Calculated properties

Task: estimate the r2SCAN with HSE06 band edges result for V on Bi's site in Sr2BiV3O11 (P-1) (remark: further charges may be stable).
Answer: transition level above valence band (+2/+1) 1.59 eV, transition level below conduction band (+2/+1) 2.46 eV, transition level above valence band (+1/0) 2.17 eV, transition level below conduction band (+1/0) 1.88 eV, transition level above valence band (0/-1) 3.21 eV and transition level below conduction band (0/-1) 0.84 eV

Task: estimate the r²SCAN result for La6Rh3Au (P21/m).
Answer: field gradient Vzz (Au) -11.2 ×10²¹ V/m², field gradient's asymmetry (Au) 0.53, quadrupole coupling size (Au) 149 MHz and highest NQR line (Au) 77.7 MHz

Q: What does r²SCAN give for TiNi2Au (Pmmn)?
A: The field gradient Vzz (Au) is 18.5 ×10²¹ V/m², the field gradient's asymmetry (Au) is 0.27, the quadrupole coupling size (Au) is 244 MHz and the highest NQR line (Au) is 124 MHz.

Task: estimate the HSE06 result for migration of the Zn interstitial in zirconium oxide (P42/nmc) (tetragonal, neutral) (remark: The r2SCAN search in the smaller supercell gave a path whose top lies 0.3 eV above this path's highest saddle in that same cell; With this defect the whole of the smaller supercell can distort from the tetragonal structure, and fall in r2SCAN by 1.5 eV).
Answer: migration barrier (within the (0 0 1) plane) 1.23 eV

Task: estimate the r2SCAN + spin-orbit coupling result for BaYAgS3 (Cmcm).
Answer: undoped Seebeck coefficient with scattering by density of states (900 K) -794 μV/K

Q: What does r2SCAN + spin-orbit coupling give for Ra2AcRuO6 (C2/m)?
A: The orbital moments (spins along [0.72 0 1], Ru) is -0.025 μB and the orbital moments (spins along b, Ru) is -0.024 μB.

Q: What does r2SCAN with HSE06 band edges give for a native Se interstitial in Zn2SeS (R3m) (in the growth that favours it most)?
A: The formation energy with Fermi level at valence band top (charge +1) is 2.06 eV, the formation energy with Fermi level at valence band top (charge 0) is 2.33 eV and the formation energy with Fermi level at valence band top (charge -2) is 7.68 eV.

Task: estimate the r2SCAN+rVV10 result for Sn (100) bonded to zinc blende-type BN (110) (remark: this method failed its lab check).
Answer: work of separation 0.39 J/m²

Q: What does r2SCAN+rVV10 with HSE06 band edges give for Pm-3n Mo3Si(111) on R-3m Ge4As2Te7(0001) (remark: this method failed a lab check: a barrier's change between two metals on one substrate)?
A: The electron barrier is 0.18 eV.

Task: estimate the GW (G0W0 from r2SCAN) result for BaCuTeF (P4/nmm).
Answer: calculated least direct gap 2.22 eV, calculated band gap with spin-orbit coupling 2.06 eV and calculated least direct gap with spin-orbit coupling 2.06 eV
Experimentally, it has a band gap of 2.3 eV and a band gap of 2.3 eV (298 K, bulk sample).

Q: What does r²SCAN give for Li4AuTl3 (P4/mmm)?
A: The field gradient Vzz (Au) is -5.95 ×10²¹ V/m², the field gradient's asymmetry (Au) is 0.00, the quadrupole coupling size (Au) is 78.7 MHz and the highest NQR line (Au) is 39.3 MHz.

Task: estimate the r²SCAN result for the 193Ir Mössbauer spectrum of Y2ZrIr2 (Immm).
Answer: quadrupole splitting (Ir) 2.77 mm/s, field gradient Vzz (Ir) 17.5 ×10²¹ V/m² and field gradient's asymmetry (Ir) 0.39

Task: estimate the r2SCAN+rVV10 result for Ba4IrPd (C2/c).
Answer: volume 42.2 Å³ per atom

Q: What does r2SCAN + spin-orbit coupling give for Hf2N2Se (P63/mmc) (remark: The undoped crystal's own electrons and holes change the coefficient by 10 μV/K or more up to 10¹⁸ per cm³ at 900 K, and the second set's often at heavier doping and lower temperature too. Those values hang on the gap, and on giving electrons and holes the same relaxation time. r2SCAN usually makes a gap too narrow. HSE06 gives these bands a gap of 1.42 eV)?
A: The undoped Seebeck coefficient with scattering by density of states (600 K) is -23 μV/K.

Task: estimate the r2SCAN+rVV10 and r2SCAN result for Ba2Ca2BiSbO (I4mm).
Answer: hole polaron mass 0.29 m_e

Q: What does r²SCAN give for IrAu2Sn4 (C2/m)?
A: The field gradient Vzz (Ir) is 7.37 ×10²¹ V/m², the field gradient's asymmetry (Ir) is 0.50, the quadrupole coupling size (Ir) is 145 MHz, the highest NQR line (Ir) is 75.7 MHz, the field gradient Vzz (Au) is -20.4 ×10²¹ V/m² and the field gradient's asymmetry (Au) is 0.18.